Calculated properties

Hf4CN3 [Cmmm] by DFT-PBE → mean atomic volume 11.8 Å3/atom
Sr3FeN3 [P6_3/m] by DFT-PBE (remark: not the ground state) → density of states within about 0.4 eV of the Fermi energy 0.283 states/eV per atom, spin polarisation of the electronic states near the Fermi level 15.16 %, highest spin moment of any atom 1.531 μB
HfTi2O6 [C222] by DFT-PBEsol → me* 1.25 m₀
MnFeCo [I4mm], [100]–[001] shear strain: +1.12% by MEAM (force field) → strain energy per atom 0.346 meV atom⁻¹, shear stress component 0.847 GPa
InMn7O12 [C2/m] by PBE+U → magnetic moment 1.40 Bohr magnetons per atom
TiSi2O6 [C2], +2% biaxial strain parallel to (100), zero out-of-plane strain by DFT-PBE → theoretical band gap 4.13 eV
VSbO5 [Amm2] by DFT (LDA) (remark: without LO-TO splitting) → highest optical phonon frequency at Γ 971 cm^-1
PbGe2SnTe5 [P3m1], P3m1 configuration, 30% heteroatomic pairs by MS2 (remark: doubtful: it includes the strain energy of another functional's geometry) → ΔE relative to the P3m1 ordered structure (20% unlike pairs) 3.610 meV atom⁻¹
AlSb [Pmmn], -0.8% biaxial strain in the (100) plane by DFT-r2SCAN → density of states within about 0.2 eV of the Fermi energy 0.503 states/eV per atom, average vF 7.136 10⁵ m/s, strain energy per atom 0.431 meV atom⁻¹, mean in-plane normal stress in the tension-positive convention -0.611 GPa
B2TaNbO8 [I-4m2], [110] axis strained uniaxially by +1% by LAK → theoretical smallest direct gap 3.655 eV
TaMo2GeSi5 [Cm] by DFT-r2SCAN → average of the 10 shortest interatomic distances from the Ta site 2.660 angstrom
Sn2Ge2SSe3 [Pm], 4.5 GPa by r²SCAN+rVV10 → lattice parameter a 4.287 angstrom, cell parameter along the b axis 3.872 angstrom, unit-cell parameter c 10.77 angstrom, D_calc 6.056 g/cc, mean nearest-neighbour distance 2.565 angstrom, minimum distance from Sn to its nearest neighbors 2.578 angstrom
Al3Ag [Pm-3m], on the lattice of Pt3Ag by DFT-PBE → bulk elastic modulus 104 GPa
NaYPd10 [P6/mmm], +1.6% [0001] uniaxial strain, lateral dimensions fixed by SevenNet-l3i5 (machine-learned potential) → strain energy per atom 3.458 meV atom⁻¹, uniaxial stress (tension positive) 3.694 GPa
Ta3VO10 [Pm] by DFT (LDA) (remark: without LO-TO splitting) → highest optical phonon frequency at Γ 1033 cm^-1
Ga4AlAsPSb3 [P1], P1 configuration, 80% heteroatomic pairs by DFT-PBE → mean atomic volume 26.6 Å3/atom
NbSnTe4 [P-3m1], lattice parameters set to VSnTe4 values by DFT-PBEsol → density of states within about 0.4 eV of the Fermi energy 0.613 states/eV per atom
Li2TaVO6 [P4/m] by DFT-HSE06 → theoretical band gap 1.95 eV
Ti3Mn3InP [Amm2] by DFT-r2SCAN (remark: doubtful) → magnetic moment 0.49 Bohr magnetons per atom
LaRu3Si2 [P6/mmm], [0001] axis strained uniaxially by +1.5% by DFT-PBE → strain averaged over the two transverse directions -0.582 %
ordered Cd0.8Hg0.2Te [I-4] by MACE-MPA-0 (machine-learned potential) → elastic stiffness c44 18.11 GPa
Ni3Cu3Sn2 [Pmm2], [001] axis strained uniaxially by +2.4% by DFT-PBE → density of states within about 0.2 eV of the Fermi energy 0.569 states/eV per atom, strain energy per atom 2.083 meV atom⁻¹, uniaxial stress (tension positive) 1.988 GPa
Sr2CuO3 [Immm] by DFT-PBE → enthalpy of formation -2.09 eV per atom
Zr4Ti3N7 [C2/m] by MACE-MPA-0 (machine-learned potential) → enthalpy of formation -1.71 eV per atom
Pd3Nb2S8 [Pbam], on the lattice of Pd3Nb2Se8 by PBE0@PBE → theoretical band gap 2.13 eV
ordered GaAs0.5Sb0.5 [Pmm2], -2.4% biaxial strain parallel to (100) by MACE-MPA-0 (machine-learned potential) → mean atomic volume 25.8 Å3/atom
WVS2Se2 [P-6m2] by PBE+D3(BJ) → magnetic moment 0.12 Bohr magnetons per atom
cubic BaTiO3 [Pm-3m] by SevenNet-0 (machine-learned potential) → mean atomic volume 13.1 Å3/atom; vs experimental value: volume 12.86 Å³/atom (diffraction)
Pb2ZrSnO6 [P4/mmm] by SevenNet-l3i5 (machine-learned potential) → enthalpy of formation -1.88 eV per atom
Mg5ZnO6 [Cmmm], +1% biaxial strain parallel to (001) by HSE06@PBE → theoretical smallest direct gap 5.456 eV
MnCoS [P4/nmm] by DFT-PBEsol → magnetic moment 1.31 Bohr magnetons per atom
V2In4O9 [Pbam] by PBE+U → magnetic moment 0.00 Bohr magnetons per atom